Q: What does PET-MAD-S 1.6 (machine-learned potential) give for SrCaP4 [C2]?
A: The volume is 22.4 Å³ per atom.

Task: estimate the HSE result for AlAgPtRh [F$\bar{4}$3m].
Answer: volume 15.0 Å³ per atom

Task: estimate the DFT-LDA result for Ir$_2$FeCr [Pmmm] (biaxial ε$_∥$ = +1%, (001) plane).
Answer: volume 12.5 Å³ per atom

Q: What does r2SCAN+rVV10 give for Pt$_3$TaSe$_8$ [C2/m] (8 GPa)?
A: The volume is 19.3 Å³ per atom.

Q: What does GGA-PBE give for B2C2MnY2 [Ibam]?
A: The volume is 14.5 Å³ per atom.

Q: What does PET-OMat-S (machine-learned potential) give for RuMo5Cu2 [P-6m2]?
A: The volume is 14.9 Å³ per atom.

Task: estimate the HSE result for Mg2HgC3N6 [C2/m].
Answer: volume 11.9 Å³ per atom

Task: estimate the PBEsol+D3 result for Cu2PbAs2 [I-42d].
Answer: volume 20.8 Å³ per atom

Task: estimate the GGA-PBEsol result for TlAg$_7$ [Fm$\bar{3}$m].
Answer: volume 17.5 Å³ per atom

Task: estimate the HSE result for SnBa$_2$Te$_3$ [C2/c] (3 GPa).
Answer: volume 37.4 Å³ per atom

Q: What does GGA-PBEsol give for W$_5$Ti$_2$ [Fmmm] (biaxial ε$_∥$ = -0.75%, (001) plane)?
A: The volume is 15.6 Å³ per atom.

Q: What does HSE give for Ga$_2$MgSe$_4$ [P$\bar{4}$2m]?
A: The volume is 25.5 Å³ per atom.

Q: What does GGA-PBEsol give for Mn3Pt [Pm-3n] (spins up-up-down)?
A: The volume is 12.3 Å³ per atom.
Experiment gives Mn3Pt (Pm-3m) a volume of 14.08 Å³/atom (diffraction).

Q: What does HSEsol give for Mo4IrRhCo2 [P4/mmm]?
A: The volume is 13.2 Å³ per atom.

Task: estimate the GGA-PBEsol result for Cr2AgCu [P4/mmm].
Answer: volume 13.3 Å³ per atom

Task: estimate the r2SCAN+D4 result for CH$_7$N$_7$O$_4$ [Pc] (biaxial ε$_∥$ = +0.75%, (001) plane).
Answer: volume 9.0 Å³ per atom
Measurements on unstrained CH7N7O4 (Pc) find a volume of 9.59 Å³/atom (293 K, diffraction).

Q: What does PET-OMat-S (machine-learned potential) give for Sn$_2$InAg$_4$Sb [I4/mmm]?
A: The volume is 24.7 Å³ per atom.

Task: estimate the HISS result for Np3Tl [Pm-3m].
Answer: volume 30.6 Å³ per atom
Measurements on it find a volume of 26.16 Å³/atom (diffraction).

Q: What does SevenNet-0 (machine-learned potential) give for AlIn$_4$PAs$_4$ [Imm2]?
A: The volume is 27.5 Å³ per atom.

Q: What does optB88-vdW give for Mg2Si [Fm-3m] (+0.8% uniaxial strain along [111])?
A: The volume is 21.4 Å³ per atom.
Measurements on unstrained Mg2Si (Fm-3m) find a volume of 21.34 Å³/atom (diffraction).

Q: What does r²SCAN give for AlB2-type TaB$_2$ (ε_[0001] = -1%, uniaxial)?
A: The volume is 9.1 Å³ per atom.
When unstrained TaB2 (P6/mmm) is measured, the volume is 8.98 Å³/atom (diffraction).

Task: estimate the r²SCAN result for Zn$_2$HgTe$_3$ [Cm] (Cm configuration).
Answer: volume 30.7 Å³ per atom

Task: estimate the MS2 result for NbSrNO$_2$ [Ima2].
Answer: volume 13.6 Å³ per atom

Task: estimate the PET-MAD-S 1.6+D3(BJ) (machine-learned potential) result for C$_5$H$_8$Te$_3$ [C2/c] (4 GPa).
Answer: volume 12.0 Å³ per atom